C2 Si2 Sn1 V1 [P3m1]
functional: DFT-PBEsol
density: 5.040 g/cm³
mean distance to the nearest neighbour: 2.042 Å
lattice constant a: 3.076 Å
lattice constant c: 10.05 Å
mean distance from the V site to its 10 nearest neighbours: 2.936 Å

Ca1 Cl8 Li6 [Fm3̄m]
functional: DFT (LDA)
density: 2.339 g/cm³
mean distance to the nearest neighbour: 2.537 Å
lattice constant a: 10.12 Å
mean distance from the Ca site to its 6 nearest neighbours: 2.611 Å

Co1 Cu1 Mn1 Pt1 [Pmmm]
functional: DFT-PBEsol
density: 12.54 g/cm³
mean distance to the nearest neighbour: 2.564 Å
lattice constant a: 3.611 Å
lattice constant b: 3.640 Å
lattice constant c: 3.754 Å
mean distance from the Cu site to its 12 nearest neighbours: 2.594 Å

ScLaBiRuO6 [R3]
functional: DFT-PBEsol
density: 7.800 g/cm³
mean distance to the nearest neighbour: 2.097 Å
lattice constant a: 5.718 Å
lattice constant c: 13.31 Å
mean distance from the Ru site to its 6 nearest neighbours: 2.021 Å

N4 Nb3 Ta1 [C2], ordering with C2 symmetry, 44% of pairs unlike
functional: DFT-PBEsol
density: 10.05 g/cm³
mean distance to the nearest neighbour: 2.208 Å
lattice constant a: 10.49 Å
lattice constant b: 5.079 Å
lattice constant c: 6.428 Å
β of the conventional cell: 95.91 °

HCrO2 [Pnma]
functional: DFT-PBE
density: 4.233 g/cm³
mean distance to the nearest neighbour: 1.398 Å
lattice constant a: 9.879 Å
lattice constant b: 3.010 Å
lattice constant c: 4.486 Å
mean distance from the Cr site to its 6 nearest neighbours: 2.012 Å
expt.: density = 4.47 g/cm³ (bracewellite, single crystal), a = 9.86 Å (powder, X-ray diffraction, on the paper's own axes)

Mg1 Se2 Te2 Zn3 [P3m1]
functional: DFT-PBEsol
density: 5.029 g/cm³
mean distance to the nearest neighbour: 2.527 Å
lattice constant a: 4.180 Å
lattice constant c: 27.65 Å
mean distance from the Zn site to its 4 nearest neighbours: 2.543 Å

Cd1 Mg1 Se2 [Amm2]
functional: DFT-PBEsol
density: 4.503 g/cm³
mean distance to the nearest neighbour: 2.589 Å
lattice constant a: 8.504 Å
lattice constant b: 8.504 Å
lattice constant c: 12.02 Å

ReFeNi2 [Pmmm]
functional: DFT-PBEsol
remark: not the ground state
density: 12.91 g/cm³
mean distance to the nearest neighbour: 2.464 Å
lattice constant a: 2.532 Å
lattice constant b: 3.677 Å
lattice constant c: 4.966 Å
mean distance from the Re site to its 12 nearest neighbours: 2.545 Å

L12 AuCu3 [Pm-3m]
functional: DFT-PBEsol
density: 12.62 g/cm³
mean distance to the nearest neighbour: 2.622 Å
lattice constant a: 3.709 Å
mean distance from the Au site to its 12 nearest neighbours: 2.622 Å
expt.: a = 3.754 Å (ordered, chemically ordered, synchrotron powder XRD)

orthorhombic CaF₂
functional: DFT-PBEsol
density: 3.538 g/cm³
mean distance to the nearest neighbour: 2.303 Å
lattice constant a: 5.908 Å
lattice constant b: 3.564 Å
lattice constant c: 6.959 Å
mean distance from the Ca site to its 7 nearest neighbours: 2.337 Å
expt.: a = 6.018, b = 3.614, c = 7.023 Å (single crystal, single-crystal X-ray diffraction, on the paper's own axes); CaF2 (CaF2 type, Fm-3m): density = 3.18 g/cm³

Cl1 I1 In2 [P4/mmm]
functional: DFT-r2SCAN
density: 4.244 g/cm³
mean distance to the nearest neighbour: 3.365 Å
lattice constant a: 4.759 Å
lattice constant c: 6.772 Å
mean distance from the In site to its 6 nearest neighbours: 3.372 Å